DFT results

Ca6Ag2Hg in Immm by r2SCAN meta-GGA → atomic volume 31.2 Å³/atom
AsTeSe in C2/m by r2SCAN+rVV10 → density 5.52 g/cm^3, energy relative to competing phases 38 meV/atom, cohesive energy (E_coh) 2.80 eV/atom
AsBSi₂ in I4̄2d, Asᵢ by the study of a defect (r2SCAN, against HSE06's band edges) → defect formation energy at mid-gap under the most favorable growth conditions 5.21 eV, energy to form the interstitial from its elemental reservoir at a mid-gap Fermi level 4.96 eV
BiIn₂Se in P4/mmm, (110) face by r2SCAN+rVV10 → surface energy per unit area 0.34 J/m^2
O₆SrTa₂ in Pnma by r2SCAN+rVV10 → density 7.72 g/cm^3, energy relative to competing phases -33 meV/atom, cohesive energy (E_coh) 7.31 eV/atom
Ag3Sn2Ge3P6 in I-43m, interstitial Cl by the study of a defect (r2SCAN, against HSE06's band edges) → defect formation energy at mid-gap under the most favorable growth conditions 1.92 eV, energy to form the interstitial from its elemental reservoir at a mid-gap Fermi level 0.26 eV
Ni3Si4 in R-3m, interstitial F by r2SCAN meta-GGA → volume change on inserting one F atom 14.4 Å3, M_tot(host cell + one F atom) − M_tot(host cell) 0.00 Bohr magnetons
GeIn₂Mn₂ in P3̄m1 by r2SCAN meta-GGA → atomic volume 19.5 Å³/atom
Ba₈Bi₁₅O₄₈V in P312 by HSE06 hybrid DFT → theoretical band gap with SOC 2.61 eV
monoclinic wolframite NbO₄Sc by an optimally tuned hybrid with spin-orbit coupling → theoretical band-gap energy 5.56 eV [experimental value: band gap = 4.8 eV (monoclinic wolframite-type, powder, UV-vis diffuse reflectance)]
CdSb₂ in I4₁22, Pdᵢ by the study of a defect (r2SCAN+rVV10, against HSE06's band edges) → defect formation energy at mid-gap under the most favorable growth conditions 0.91 eV, energy to form the interstitial from its elemental reservoir at a mid-gap Fermi level -0.14 eV
Hf₂IrOs in Fm3̄m by r2SCAN+rVV10 → heat of formation -0.82 eV/atom
Fe12GaSi3 in R-3m, (11-20) surface by r2SCAN meta-GGA → surface energy per unit area 2.03 J/m^2
Au₅Ca₂Zn₅ in Pmmm by r2SCAN meta-GGA → heat of formation -0.49 eV/atom
NaBO2 in R-3c by r2SCAN meta-GGA → theoretical band-gap energy 4.95 eV
Bi₈HfLu₇O₃₂ in I4 by r2SCAN meta-GGA → net spin moment 0.00 μB/atom
CaLa₂Sb₂ in I4/mmm, (110) face by the study of a molecule's splitting in DFT (r2SCAN, on a path from the gas that only a learned potential relaxed) (remark: on (110)) → dissociative adsorption barrier of gas-phase H₂O (r2SCAN) 0.00 eV
chalcopyrite GeMgP₂, Si_{P} by r2SCAN, against HSE06's band edges → position of the defect's donor level below E_CBM 1.88 eV, deepest defect transition level, from the nearer of the VBM and CBM 1.00 eV, acceptor CTL w.r.t. VBM 1.00 eV, classical capture barrier height in the configuration coordinate diagram 0.83 eV, peak position of the acceptor luminescence band 0.87 eV
GeRh₃Sm₂ in R3̄m, (101̄1) face by r2SCAN meta-GGA → workfunction 3.07 eV
RuGa15Bi8P8 in P1, (201) surface by r2SCAN meta-GGA → surface energy per unit area 0.58 J/m^2
AuMgSb in F4̄3m by r2SCAN meta-GGA → atomic volume 22.6 Å³/atom
Sb2SiSe4 in R-3m, (0001) surface by r2SCAN+rVV10 → valence band maximum below the vacuum level 5.13 eV
Fe₃Ni₈ in C2/m by r2SCAN meta-GGA → heat of formation -0.10 eV/atom
NiO₃Sn in R3̄ by r2SCAN+U → density 6.71 g/cm^3, energy relative to competing phases 52 meV/atom